DFT results

ordered Ge0.5Si0.5O2 [Cmmm], (1 0 0) surface, 12.3 Å thick layer by DFT-PBEsol → conduction band minimum below the vacuum level 5.10 eV
ZrOSe [P4/nmm], (1 0 0) surface, 9.1 Å thick layer by HSE06@PBE → conduction band minimum below the vacuum level 3.65 eV
ZnCdMg2O4 [P4mm], (1 1 0) surface, 6.6 Å thick layer by DFT-PBEsol → conduction band minimum below the vacuum level 3.56 eV
Sb2SSeTe, V_Te⁰ defect (6-fold site) in a sheet, 20-atom simulation cell by DFT-PBE (remark: doubtful) → conduction band minimum below the vacuum level 4.51 eV
ordered GaP0.25As0.75 [Cm], (0 1 0) surface, 6.0 Å thick layer by HSE06@PBE → conduction band minimum below the vacuum level 4.53 eV
2H-AlCuO2, (11-20) surface, 7.2 Å thick layer by DFT-PBEsol → conduction band minimum below the vacuum level 3.35 eV
PbSiC2 [R3m], (11-20) surface, 6.8 Å thick layer by PBEsol+D3(BJ) → conduction band minimum below the vacuum level 3.72 eV
SnGeS2Se2, isolated sheet by DFT-PBE → conduction band minimum below the vacuum level 5.59 eV
wurtzite GaN, (10-10) surface, 11.2 Å thick layer by DFT-PBE → conduction band minimum below the vacuum level 4.21 eV; vs experiment: electron affinity 4.06 eV ((10-10) face, scanning tunnelling spectroscopy in vacuum)
Zr2Hf2S4TeSe3, isolated sheet by HSEsol → conduction band minimum below the vacuum level 5.16 eV
BiAsN2F2 [C2/c], isolated sheet, thickness of 2 layers by HSE06@PBE → conduction band minimum below the vacuum level 3.42 eV
GeSiCSn [P3m1], (11-20) surface, 7.5 Å thick layer by DFT-PBEsol → conduction band minimum below the vacuum level 4.45 eV